Task: estimate the DFT-PBE result for TiTaW (space group #74) (-3.6% uniaxial strain along [001]).
Answer: density of states within about 0.2 eV of the Fermi level 0.909 states/eV per atom

In experiments on unstrained HfSiO4 (I41/amd), the volume is 10.73 Å³/atom (diffraction).
Task: estimate the PET-MAD-S 1.6 (machine-learned potential) result for HfSiO4 (space group Cmmm) (+2.4% biaxial strain in the (100) plane).
Answer: volume 10.5 Å³ per atom

Task: estimate the HSE06@PBE result for vacancy-ordered double perovskite rubidium hexachloroplatinate.
Answer: theoretical band gap 3.25 eV

Task: estimate the DFT-PBEsol result for LiInO2 (space group I41/amd) (+1.5% biaxial strain in the (001) plane).
Answer: energy relative to the unstrained cell 3.124 meV/atom and mean in-plane stress, positive in tension 3.145 GPa

In the lab, Hf (P63/mmc) shows a volume of 22.38 Å³/atom (diffraction).
Q: What does DFT-PBEsol give for α-hafnium (remark: doubtful)?
A: The volume is 21.7 Å³ per atom.

Task: estimate the DFT-PBE result for ScAlN₂ (space group #156) (on the lattice of InAlN2).
Answer: theoretical band gap 2.94 eV

Q: What does PET-OMat-S (machine-learned potential) give for HfTi₃N₄ (space group #65) (+2% biaxial strain in the (100) plane)?
A: The energy relative to the unstrained cell is 12.16 meV/atom and the mean in-plane stress, positive in tension is 9.479 GPa.

Task: estimate the PET-OMat-S (machine-learned potential) result for HfZn₂Al (space group #123).
Answer: volume 16.5 Å³ per atom